Simulation summary

According to r2SCAN+SOC, InTi5 (space group #123) has a calculated energy band gap of 0.00 eV.
At the LDA level, Na3SbSe4 (space group I-42m) shows a calculated energy band gap of 1.27 eV.
According to r2SCAN+rVV10, SnI2 (space group #156) (+2.25% shear strain between [0001] and [1-100]) has a calculated energy band gap of 1.97 eV. Experimentally, unstrained SnI2 (C2/m) has a band gap of 2.4 eV.
At the GGA-PBEsol level, Mg5Sr (space group #216) shows a calculated energy band gap of 0.00 eV.
According to HSE06, Mo2V3 (space group #166) (at 6 GPa) has a calculated energy band gap of 0.00 eV.
At the r2SCAN+D3(BJ) level, Zr3Ti3Te4 (space group Amm2) (+2% uniaxial strain along [100], other dimensions held) shows a calculated energy band gap of 0.00 eV.
At the GGA-PBEsol level, SnAu2Mg (space group #225) shows a calculated energy band gap of 0.00 eV.
At the HSE06 level, BiY6O12 (space group #148) (-2.4% uniaxial strain along [0001], other dimensions held) shows a calculated energy band gap of 0.00 eV.
According to r2SCAN+SOC, AlRh3 (space group #194) has a calculated energy band gap of 0.00 eV.
At the HSE06 level, CuNb5 (space group #123) shows a calculated energy band gap of 0.00 eV.
According to vdW-DF-cx, monoclinic WP2 has a calculated energy band gap of 0.00 eV. In the lab, WP2 (Cmc21) shows a band gap of 0 eV (a metal, no gap).
At the r²SCAN level, Rb3TeH (space group #221) shows a calculated energy band gap of 3.21 eV.